Calculated properties

crystal; symmetry; theory; remark; net magnetization [Bohr magnetons per atom]; experiment
Ti2NbAl2; P21/m; DFT (r2SCAN); -; 0.00; -
Bi2Ni2S5; Cmc21; r²SCAN+rVV10; -; 0.00; -
Mn4Fe3Se8; P-3m1; DFT (r2SCAN); -; 0.40; -
La2TiWS6; P21/m; r²SCAN+rVV10; the magnetic order is undecided; 0.08; -
FeAuTe2; I-42d; r²SCAN+rVV10; the magnetic order is undecided; 0.00; -
Sr2CoGaO5; Cc; r²SCAN+U; -; 0.00; -
HfCo3; R-3m; DFT (r2SCAN); -; 0.92; HfCo3 (C15, Fd-3m): saturation moment per atom = 0.09 μB
Fe2AlB2; Cmmm; DFT (r2SCAN); -; 0.60; saturation moment per atom = 0.5 μB (orthorhombic AlFe2B2 type, powder, SQUID magnetometry)
LiFe(O2)2; P42/n; hybrid DFT (HSE06); -; 0.00; -
InVTe3; R-3m; HSE06+D3; -; 0.00; -
TiO(SO3); P21/c; r²SCAN+U+rVV10; -; 0.00; -
SiAs2Se7; P1; r²SCAN+rVV10; -; 0.00; -
beta-TeO2; Pbca; HSE06+D3; -; 0.00; -
Pb5O4; Pmmn; r²SCAN+rVV10; -; 0.00; -
CuAuSe; Pbcm; r²SCAN+rVV10; -; 0.00; -
K3BAs2; P42/mnm; SCAN; -; 0.00; -
KSnN; P63mc; DFT (r2SCAN); -; 0.00; -
Mn2TiO6; Pc; DFT (r2SCAN); -; 0.00; -
ordered Ge0.25Si0.75; R-3; DFT (r2SCAN); -; 0.00; -
Hf7Si; Im-3m; DFT (r2SCAN); -; 0.00; -
CsTi3Te3; P63/m; DFT (r2SCAN); the magnetic order is undecided; 0.71; -
LiVPO4; Pnma; r²SCAN+U; -; 0.00; -
TiP2Se6; R3; r²SCANh; -; 0.00; -
Ti2RuO; P21/m; DFT (r2SCAN); -; 0.00; -